Compound	Space group	System	Functional	V/N [Å³/atom]	measured
TaVS5	#2	-	PET-MAD-S 1.6 (machine-learned potential)	19.0	-
Ca2BiSb2	Immm	-	DFT-HSE06	30.4	-
CdRhNiPb	#216	-	rMS-RPBEl	16.7	-
CuAlSe2	#84	+0.75% biaxial strain in the (001) plane	r2SCANh	26.8	unstrained CuAlSe2 (I-42d): volume 21.54 Å³/atom (diffraction)
CdHg3Te4	#38	-	Stillinger-Weber (force field)	33.8	-
Ca2Co4B4ON	#65	-	DFT-PBEsol	10.1	-
rhombohedral LiNbO3	#161	+2.4% uniaxial strain along [0001]	optPBE-vdW	11.0	unstrained LiNbO3 (R3c): volume 10.61 Å³/atom (293 K, diffraction)
Ti3Ni2Ga	#123	-	HISS	14.1	-
Sn4ZrS4Se6	#156	-	PET-OMAD-S+D3(BJ) (machine-learned potential)	22.5	-
Hg3PbS3Te	#31	-	DFT (LDA)	26.0	-
CaPtAs2O8	C2/m	+1% biaxial strain in the (001) plane	DFT-PBEsol	13.1	-
RhCoP	#216	-	SCAN+rVV10	12.4	-